DFT results

CHfMoN (space group R3m, rhombohedral) | PET-MAD-S 1.6 (machine-learned potential) | modulus of rigidity (Hill average) 121.8 GPa | aggregate Young's modulus Y (VRH) 317.1 GPa | second-order elastic constant C11 423.7 GPa | second-order elastic constant C12 189.2 GPa | second-order elastic constant C13 190.1 GPa | second-order elastic constant C33 413.0 GPa
KO6ScSn2 (space group Amm2, orthorhombic) | SevenNet-0+D3(BJ) (machine-learned potential) | mean atomic volume 13.5 A^3/atom
rock-salt GeSe, at 1 GPa | rVV10 | mean atomic volume 23.2 A^3/atom; vs measured: GeSe (Pnma) at ambient pressure: volume 22.91 Å³/atom (diffraction)
beta-Ag2Te (space group P21/c), +1.5% biaxial strain in the (001) plane | SevenNet-l3i5 (machine-learned potential) | energy relative to the unstrained structure 1.922 meV/atom | mean in-plane normal stress in the tension-positive convention 0.844 GPa
PdNi7Ge4Si4 (space group Pm), +1.5% biaxial strain in the (001) plane | rVV10 | DOS within ~0.4 eV of E_F 0.339 states/eV per atom
Fe5NiO8 (space group F-43m, cubic) | SevenNet-l3i5 (machine-learned potential) | mean atomic volume 11.2 A^3/atom
BrCuFLi (space group R3m, rhombohedral) | PET-MAD-S 1.6 (machine-learned potential) | modulus of rigidity (Hill average) 7.19 GPa | aggregate Young's modulus Y (VRH) 20.18 GPa | second-order elastic constant C11 42.65 GPa | second-order elastic constant C12 35.63 GPa | second-order elastic constant C13 22.35 GPa | second-order elastic constant C33 64.95 GPa
BaO (space group P4/nmm, tetragonal) | HSE | computed band gap 4.72 eV; vs measured: BaO (phase not stated): band gap 3.8 eV (123 to 303 K)